Calculated properties

crystal, space group, case, experiment, method, remark, result
I2 S1 Sb2 Se1, P2_1/m, -, -, HSE06@PBE, -, theoretical largest eigenvalue gap in the neighborhood of the Fermi level 2.008 eV; theoretical highest occupied to lowest unoccupied eigenvalue gap 2.008 eV
As2 Ga1 In1, P3m1, "neutral missing In atom (V(In)) (site 1 of 3), 48-atom cell, from the pure elements", -, PBEsol, doubtful, defect formation energy 2.62 eV
Ge8 Si5 Sn3, P1, "neutral missing Sn atom (V(Sn)) (site 2 of 3), 32-atom cell", -, rSCAN, -, net spin magnetisation per cell 0.099 μB; largest atomic spin magnetic moment 0.011 μB
Ga1 In1 Mg1 O4, R3m, "(11-20)-oriented surface, 6.7 Å film", -, MACE-MPA-0 (machine-learned potential), -, γ_surf 1.05 J/m²
C1 N3 Nb6 Si2, Amm2, -, -, r²SCAN+rVV10, -, density of states N(E) averaged over approximately E_F ± 0.4 eV 0.453 states/eV per atom
Al3 Ga1 O8 Zn2, P1, "neutral Ga-on-Al antisite defect (Ga(Al)) (site 1 of 3), 28-atom cell, from the pure elements", -, PBEsol, -, defect formation energy 2.58 eV
C2 Pb3 Si1, -, sheet, -, PBEsol, -, density of states N(E) averaged over approximately E_F ± 0.4 eV 0.317 states/eV per atom
zinc-blende BP, -, -, volume = 11.68 Å³/atom (diffraction), PBEsol, -, average volume per atom 11.6 Å^3/atom